Q: What does DFT (PBEsol) give for monoclinic GaInSc2N4 in C2/m, #12?
A: The volume is 11.1 Å³ per atom.

Q: What does WC give for tetragonal Pd2La2O5 in P42/m, #84 (remark: doubtful: it includes the strain energy of another functional's geometry)?
A: The energy of formation is -2.22 eV per atom.

Q: What does DFT (PBEsol) give for trigonal CaRbSbI6 in P312, #149 (+1.5% biaxial strain in the (0001) plane, other dimensions held) (remark: without LO-TO splitting)?
A: The top optical phonon is 182 cm⁻¹.

Task: estimate the WC result for hexagonal Ti4C2GeZn in P-6m2, #187.
Answer: computed band gap 0.00 eV

Q: What does DFT (r2SCAN) give for monoclinic InCaCsBr2Cl4 in C2, #5?
A: The energy of formation is -1.99 eV per atom.

Q: What does AM05 give for hexagonal InTa3 in P63/mmc, #194?
A: The volume is 18.4 Å³ per atom.

Q: What does hybrid DFT (HSE06) give for LaScS2 in P4/mmm (on the lattice of LaYS2)?
A: The computed band gap is 0.00 eV.

Task: estimate the hybrid DFT (HSE06) result for tetragonal Sr3BaSb2O in I4mm, #107.
Answer: lattice constant a 5.010 Å, lattice constant c 17.85 Å, density 4.891 g/cm³, mean distance to the nearest neighbour 2.914 Å and mean distance from Sr to its nearest neighbour 2.533 Å

Task: estimate the DFT (r2SCAN) result for monoclinic PdCaBr5 in C2/c, #15.
Answer: density of states within about 0.4 eV of the Fermi level 0.125 states/eV per atom

Task: estimate the r²SCAN+rVV10 result for Fe5Ga in Cmmm (+1.6% biaxial strain in the (001) plane).
Answer: density of states within about 0.2 eV of the Fermi level 0.557 states/eV per atom, spin polarisation near the Fermi level -36.23 % and largest spin moment on one atom 2.825 μB

Task: estimate the DFT (PBEsol) result for cubic Ge3Sb4 in Fd-3m, #227.
Answer: energy of formation 0.30 eV per atom

Q: What does TM give for α-titanium (+1% uniaxial strain along [11-20], other dimensions held)?
A: The computed band gap is 0.00 eV.
In experiments on unstrained Ti (P63/mmc), the band gap is 0 eV (a metal, no gap).

Task: estimate the WC result for monoclinic GaScN2 in C2/m, #12 (remark: doubtful: it includes the strain energy of another functional's geometry).
Answer: energy of formation -1.32 eV per atom

Task: estimate the hybrid DFT (HSE06) result for Ca2Ti2SnSiO10 in C2.
Answer: density 4.036 g/cm³, mean distance to the nearest neighbour 1.868 Å, lattice constant a 6.786 Å, lattice constant b 8.893 Å, lattice constant c 7.244 Å and β of the conventional cell 114.7 °

Task: estimate the TASK result for rhombohedral InTe (indium monotelluride) in R-3m, #166 (-2.4% biaxial strain in the (0001) plane).
Answer: computed smallest direct gap 1.789 eV
Experimentally, unstrained InTe (tetragonal TlSe-type, I4/mcm) has a band gap of 0.4 eV (77 K, scanning tunnelling spectroscopy).

Task: estimate the WC result for trigonal Ti3NbSb2P2 in P3m1, #156.
Answer: computed band gap 0.00 eV

Q: What does HSE12 give for rhombohedral GaCdAsS in R3m, #160 (-1% biaxial strain in the (0001) plane)?
A: The computed smallest direct gap is 1.746 eV.

Task: estimate the PET-OMAD-S (machine-learned potential) result for orthorhombic Al3HgZn2Sc6 in Cmmm, #65.
Answer: volume 18.9 Å³ per atom

Task: estimate the hybrid DFT (HSE06) result for orthorhombic In2GaAsBi2 in Imm2, #44.
Answer: computed band gap 0.00 eV

Task: estimate the SevenNet-l3i5 (machine-learned potential) result for Cd2OS in P3m1 (remark: without LO-TO splitting).
Answer: top optical phonon 372 cm⁻¹

Q: What does PET-OMat-S (machine-learned potential) give for Na2YLiI5Br in P1?
A: The lowest optical phonon at the zone centre (negative if imaginary) is 37.35 cm⁻¹.

Q: What does PET-OMat-S (machine-learned potential) give for orthorhombic NbTaZr2Ge2 in Immm, #71 (-1.5% biaxial strain in the (001) plane) (remark: without LO-TO splitting)?
A: The top optical phonon is 281 cm⁻¹.

Q: What does PET-MAD-S 1.6 (machine-learned potential) give for rhombohedral Sr2BN2H in R-3m, #166?
A: The elastic constant C44 is 10.50 GPa, the Poisson's ratio (Hill average) is 0.332, the longitudinal speed of sound in a polycrystal is 4.213 km/s, the transverse speed of sound in a polycrystal is 2.112 km/s and the elastic Debye temperature is 266.7 K.

Task: estimate the HISS result for rhombohedral Ga2InBP4 in R3m, #160.
Answer: computed smallest direct gap 1.270 eV

Task: estimate the GLLB-SC result for MgTiSe3 in R-3.
Answer: mean electron mass 1.12 electron masses

Q: What does HISS give for orthorhombic InZr2Mg in Cmmm, #65?
A: The volume is 21.8 Å³ per atom.

Q: What does r²SCAN+SOC give for hexagonal Al2PtHf6 in P-62m, #189?
A: The volume is 20.1 Å³ per atom.

Task: estimate the DFT-LDA result for WVSiGe in Pmm2 (on the lattice of WTiSiGe).
Answer: density of states within about 0.2 eV of the Fermi level 0.769 states/eV per atom

Task: estimate the DFT (r2SCAN) result for scheelite lutetium niobate in I41/a, #88.
Answer: lowest optical phonon at the zone centre (negative if imaginary) 106.0 cm⁻¹, mean electronic relative permittivity 4.590, long-wavelength refractive index (mean over directions) 2.142 and birefringence (extraordinary less ordinary index) -0.078

Task: estimate the MACE-MPA-0 (machine-learned potential) result for cubic PdBaO3 in Pm-3m, #221.
Answer: energy relative to the P63mc structure 160.5 meV/atom

Q: What does AM05 give for tetragonal SnZr2 in I4/mcm, #140?
A: The volume is 22.3 Å³ per atom.

Q: What does Stillinger-Weber (force field) give for triclinic Zn6S2TeSe3 in P1, #1 (-0.75% uniaxial strain along [001])?
A: The energy relative to the unstrained cell is 0.391 meV/atom and the uniaxial stress, positive in tension is -0.715 GPa.